When NiNb2O6 (P-1) is calculated with PET-OMat-S (machine-learned potential), the G_H is 45.63 GPa, the Young's modulus (Voigt–Reuss–Hill average) is 116.3 GPa, the ν_H is 0.275, the polycrystalline P-wave velocity is 5.520 km/s, the S-wave velocity of the polycrystalline material is 3.077 km/s and the Debye temperature from elastic constants is 433.4 K. We ran DFT (PBE) on Nb3Ca2NaO10 (P4/mmm) and found that its lowest Γ-point phonon frequency excluding acoustic modes (imaginary reported as negative) is -136.7 1/cm. We ran DFT (PBE) on SnNiCu2 (Pm) (uniaxial strain ∥ [100]: +0.5%) and found that its atomic volume is 14 Å³ per atom. Experimentally, unstrained SnNiCu2 (Fm-3m) has a volume of 13.26 Å³/atom (diffraction). We ran DFT (PBE) on MgO (magnesium monoxide) and found that its cell length a is 4.247 Å, its density ρ is 3.495 g/cm3, its mean NN distance is 2.123 Å and its minimum distance from Mg to any other atom is 2.123 Å. Experimentally, it has a = 4.216 Å (rock salt, powder, 298 K, X-ray diffraction) and a density of 3.58 g/cm³ (periclase, 298 K). When FeNi3 (Fm-3m) is calculated with DFT-LDA (remark: doubtful: it includes the strain energy of another functional's geometry), the ΔH_f is 0.1 eV/atom. We ran PBE+rVV10L+U on Cu5Cl3Br2 (Immm) (remark: doubtful) and found that its harmonic average of the effective mass of holes over crystal directions is 0.685 mₑ. When Sn3Zn2S5 (I4/mmm) is calculated with PBE+D3(BJ), the atomic volume is 21 Å³ per atom. We ran DFT-LDA on Cd2SSe (R-3m) and found that its ΔH_f is -0.5 eV/atom. We ran r2SCAN meta-GGA on Pt7TaSi8 (Pm) and found that its computed energy band gap is 0.0 eV. When Na3SbSe3 (P2_13) is calculated with DFT (PBE), the atomic volume is 27 Å³ per atom. We ran DFT-LDA on Cd2HfSnO6 (C2/m) and found that its lowest Γ-point phonon frequency excluding acoustic modes (imaginary reported as negative) is 27.24 1/cm. We ran DFT-LDA on Si3C5 (Cm) (same cell size and shape as Ge3C5) and found that its computed energy band gap is 0.6 eV. When L12 Pt3Ti (Pm-3m) is calculated with DFT (PBEsol), the ⟨v_F⟩ is 2.774 10⁵ m/s, the G_H is 125.2 GPa, the Young's modulus (Voigt–Reuss–Hill average) is 324.9 GPa, the stiffness matrix element C11 is 387.9 GPa, the stiffness matrix element C12 is 208.0 GPa and the stiffness matrix element C44 is 156.2 GPa. We ran r2SCAN meta-GGA on Ta2O5 (Pmmn) (-2.25% uniaxial strain along [010]) and found that its atomic volume is 14 Å³ per atom. Measurements on unstrained Ta2O5 (Pmmm) find a volume of 12.73 Å³/atom (diffraction). We ran DFT (PBE) on PdSe (palladium monoselenide) (Fm-3m) and found that its N(E) within ~0.2 eV of E_F is 0.593 states/eV per atom, its ⟨v_F⟩ is 9.333 10⁵ m/s and its energy per atom referenced to the P42/m structure is 116.8 meV/atom. We ran r2SCAN meta-GGA on NiCoMo2Si2 (R-3m) and found that its magnetization M is 0.4 μB/atom. We ran DFT (PBE) on Hf5Al2C3 (R-3m) (-3.6% uniaxial strain along [11-20], other dimensions held) and found that its mean NN distance is 2.378 Å, its d_min(Hf–first shell) is 2.201 Å and its distance from hafnium to the furthest atom in its first coordination sphere is 2.348 Å. We ran PET-OMAD-S (machine-learned potential) on PbAlPt (Imma) and found that its atomic volume is 19 Å³ per atom. When GeSb2O6 (P-31m) is calculated with DFT-LDA, the lowest Γ-point phonon frequency excluding acoustic modes (imaginary reported as negative) is 95.13 1/cm. When Mo2W3 (Fmmm) ((001) biaxial strain, ε_∥ = -3%, ε_⊥ = 0) is calculated with DFT (PBEsol), the mean NN distance is 2.644 Å, the d_min(Mo–first shell) is 2.644 Å and the distance from molybdenum to the furthest atom in its first coordination sphere is 2.694 Å. We ran r2SCAN+D3(BJ) on simple cubic elemental tin and found that its ⟨v_F⟩ is 13.60 10⁵ m/s. We ran DFT (PBE) on AlGaLi2Ge2 (F-43m) and found that its ΔH_f is -0.3 eV/atom. We ran PBE+D3(BJ) on Ga2SeS (P3m1) (uniaxial strain ∥ [1-100]: +1%) and found that its mean transverse strain ε_trans is -0.243 %. We ran DFT (PBE) on ZnCdMgO3 (Cm) and found that its effective mass of electrons is 0.18 mₑ. When RuAl (R-3m) is calculated with PBE+rVV10L, the N(E) within ~0.2 eV of E_F is 0.749 states/eV per atom and the ⟨v_F⟩ is 4.209 10⁵ m/s. When MoTiZr2S8 (P2/m) (uniaxial strain ∥ [100]: +2%) is calculated with rev-vdW-DF2, the cell length a is 6.139 Å, the unit cell dimension b is 3.454 Å, the length of lattice vector c is 11.46 Å, the density ρ is 3.983 g/cm3, the mean NN distance is 2.468 Å and the d_min(Mo–first shell) is 2.460 Å. When Ga2Y (P6/mmm) is calculated with DFT (PBE), the N(E) within ~0.2 eV of E_F is 0.418 states/eV per atom and the ⟨v_F⟩ is 6.371 10⁵ m/s. When a sheet of BiScSb2Te6 (ε_biax = +1% in plane) is calculated with DFT (PBE) (remark: doubtful), the CBM depth below vacuum is 4.0 eV. We ran DFT (PBE) on a sheet of BiSbSTe2 (ε_biax = +4.5% in plane) (remark: doubtful) and found that its valence band maximum below the vacuum level is 5.4 eV. When Ge3Sc2Se3Te3 (C2/m) (uniaxial strain ∥ [001]: +1.6%) is calculated with DFT (PBE), the atomic volume is 26 Å³ per atom. When Li2O (Fm-3m) is calculated with GW (G₀W₀@PBE), the computed minimum direct energy gap is 7.611 eV. We ran PET-OMat-S (machine-learned potential) on NiCoFe3 (Fmm2) (-1.2% (100) biaxial strain) and found that its atomic volume is 11 Å³ per atom.